First-principles data

| formula | space group | case | theory | remark | calculated band-gap energy [eV] | expt. |
|---|---|---|---|---|---|---|
| SrZrO3 | Pnma | on the r2SCAN structure | HSE | - | 5.31 | - |
| GeS₃Sn | No. 14 | structure from r2SCAN with the rVV10 vdW correction | G0W0 from r2SCAN | - | 2.56 | band gap = 2.23 eV |
| Rh2S3 | Pbcn | on the r2SCAN structure | DD-r2SCANH with spin-orbit coupling | - | 0.73 | band gap = 0.8 eV (orthorhombic, thermal gap) |
| orthorhombic dicalcium germanide | - | single point on the r2SCAN geometry | DD-RSH-CAM with spin-orbit coupling | - | 0.68 | - |
| RhSb3 | Im-3 | - | r2SCAN0 | - | 0.91 | - |
| alpha-KYbW | - | - | MS2 | - | 0.75 | - |
| mixed-valence perovskite AuCl₃Cs | - | - | r2SCAN+rVV10 | - | 0.55 | - |
| RbFeMo₂O₈ (rubidium iron molybdate) | No. 164 | - | AM05 | - | 1.03 | - |
| Ag2MoI4O14 | C2/c | on the r2SCAN structure | HSE | - | 3.20 | - |
| cubic barium tin oxide | No. 221 | - | SCAN | - | 1.48 | band gap = 2.95 eV (cubic perovskite, single crystal, optical transmission) |
| Tl2TeI6 | P21/c | on the r2SCAN+rVV10 structure | r2SCANh | - | 2.13 | optical gap = 1.47 eV (optical) |
| Co₂SiO₄ (cobalt(II) orthosilicate) | No. 62 | - | LAK | - | 1.63 | - |
| IrSe2 | Pnma | - | revTPSS | - | 0.19 | optical gap = 1.0 eV (298 K, approximate) |
| fluorite-type terbium dioxide | - | explicit 4f valence electrons | PBE0 | - | 3.31 | band gap = 2.0 eV (fluorite, powder, diffuse reflectance) |
| Ba₃P₄S₁₆Tb₂ | No. 60 | single point on the r2SCAN geometry | PBE0 | 4f levels left out | 4.12 | - |
| spinel tricobalt tetrasulfide | - | - | PBE+U | - | 0.81 | - |